CaS (#194), -0.5% uniaxial strain along [11-20] / DD-PBE0 / calculated band gap: 3.98 eV; vs experiment: unstrained CaS (Fm-3m): band gap = 4.4 eV (indirect)
ZnPd₂Cu (#225) / WC / density of states within about 0.2 eV of the Fermi level: 0.175 states/eV per atom / mean Fermi velocity: 9.467 10⁵ m/s
InSn (#123), +2% uniaxial strain along [100] / DFT-HSE06 / density of states within about 0.2 eV of the Fermi level: 0.440 states/eV per atom / mean Fermi velocity: 12.20 10⁵ m/s
BaCaIrAgN (Imma), -1% biaxial strain in the (001) plane / DFT-r2SCAN (remark: without LO-TO splitting) / top optical phonon: 900 cm-1
purple plague (AuAl₂) (#225), -0.5% biaxial strain in the (111) plane / EAM (force field) (remark: without LO-TO splitting) / top optical phonon: 195 cm-1
In₂PdClBr₃ (#38) / evGW@r²SCAN / calculated band gap: 2.38 eV
ordered BeS₀.₅Se₀.₅ (#115) / PBEsol on HSE06 bands + spin-orbit coupling (remark: doubtful) / electron mobility at 300 K (mean over directions): 611.9 cm²/(V s) / electron mobility at 300 K (in the basal plane): 524.1 cm²/(V s) / electron mobility at 300 K (along c): 787.6 cm²/(V s) / electron mobility at 300 K (along the stress): 524.1 cm²/(V s) / electron mobility at 300 K (across the stress, on average): 655.9 cm²/(V s) / hole mobility at 300 K (mean over directions): 228.0 cm²/(V s)
K₄H₄TeSSe₂ (#8) / DFT-r2SCAN / hole mass (harmonic mean over directions): 0.962 m_e
GaBr2I (P63/mmc), -0.5% biaxial strain in the (11-20) plane / DFT-r2SCAN / lattice constant a: 4.678 Å / lattice constant c: 17.16 Å / density: 3.609 g/cm³ / mean distance to the nearest neighbour: 2.826 Å / shortest distance from Ga to its first shell of neighbours: 3.129 Å / longest distance from Ga to its first shell of neighbours: 3.133 Å
MgTi₂Pt₃ (#123) / EAM (force field) (remark: doubtful: it relaxed to a cell whose proportions differ from the given one's by over 8%) / lowest optical phonon at the zone centre (negative if imaginary): 42.34 cm⁻¹
CdSe (#136), +2.4% shear strain between [110] and [001] / bond-order (force field) / energy relative to the unstrained cell: 0.808 meV/atom / shear stress: 0.368 GPa
CdHg₃Zn₄S₈ (#156) / DFT-r2SCAN / energy of formation: -0.65 eV/atom
TlInSe2O6F2 (Pm) / r²SCAN+D3(BJ)-ATM / energy of formation: -1.32 eV/atom
V3CN2 (Amm2), on the lattice of Ta3CN2 / DFT-r2SCAN / density of states within about 0.2 eV of the Fermi level: 0.317 states/eV per atom / Drude plasma energy (mean over directions): 2.661 eV / resistivity times mean free path, ρλ (mean over directions): 22.62 10⁻¹⁶ Ω m²
1T-NbTe₂, +1.5% uniaxial strain along [11-20] / HSE12 / calculated band gap: 0.00 eV; vs experiment: unstrained NbTe2 (C2/m): band gap = 0 eV (a metal, no gap)
AuAlSiSe4 (I-4) / DFT-PBEsol / elastic Debye temperature: 231.0 K